formula, symmetry, case, experiment, theory, calculated band gap [eV]
AlLaCaO₄, I4mm, "(1 0 0) surface, 9.3 Å film", -, PBEsol+D3(BJ), 2.73
CaCl₂, R3̄m, "sheet, 2 layers", "bulk CaCl2 (Pnnm): band gap = 10.5 eV (single crystal, XPS and quantum yield)", LDA, 5.28
3R-TaS₂, R3m, -, -, MS2, 0.00
ordered Hf₀.₅Ti₀.₅O₂, Pmn2₁, "(1 0 0) surface, 7.8 Å film", "Hf0.5Ti0.5O2 (orthorhombic, Pbcn): optical gap = 3.42 eV (film, annealed, indirect allowed transition, XPS Hf:Ti 0.38:0.62, optical absorption)", PBEsol, 3.92
NiCoV₆, Pm3̄, -, -, PBEsol, 0.00
SnPtSe4, C2/m, -, -, vdW-DF-cx, 0.00
AlGaLa, -, "(100) film, about 13 Å thick (on the ordered crystal's own axes), with Zn for the outermost Al", -, PBE, 0.00
scheelite-type WPbO₄, I4₁/a, "(0 0 1) surface, 12.2 Å film", bulk WPbO4 (I41/a): band gap = 4.7 eV (thermoluminescence and photocurrent), PBE, 3.27
ZnAgCa, C2/m, "(0 0 1) surface, 15.9 Å film", -, optB88-vdW, 0.00
Ga₃PAs₂, Pmn2₁, -, -, HSE06@PBE, 1.72
3C-SiC, F4̄3m, -, "band gap = 2.2 eV (3C, 298 K)", PBE0@PBE, 2.86
ordered Cd₀.₂₅Zn₀.₇₅O, Amm2, -, "Cd0.25Zn0.75O (alloy, P63mc): band gap = 2.46 eV (film, near-band-edge luminescence)", GW (G0W0 from PBE), 1.15
beta-PtI₂, P2₁/c, "(0 1 0) surface, 8.5 Å film", -, PBEsol, 0.61
CoHfB, P6̄2m, -, -, LDA, 0.00
cubic PbCsCl₃, Pm3̄m, -, -, PBEsol, 1.83
Pb₃SnS₂Se₂, -, sheet, -, HSE06, 1.95